DFT results

| Crystal | Space group | Method | Volume per atom [Å³ per atom] | experiment |
|---|---|---|---|---|
| YAlCl6 | C2 | HSE06+D3 | 27.1 | - |
| SrAg3Ga | I4mm | PBEsol+U | 22.0 | - |
| SrAgZnGa | R3m | r2SCAN | 23.7 | - |
| ZnO | P42/mmc | MS-B86bl | 12.4 | ZnO (P63mc): volume 11.90 Å³/atom (293 K, diffraction) |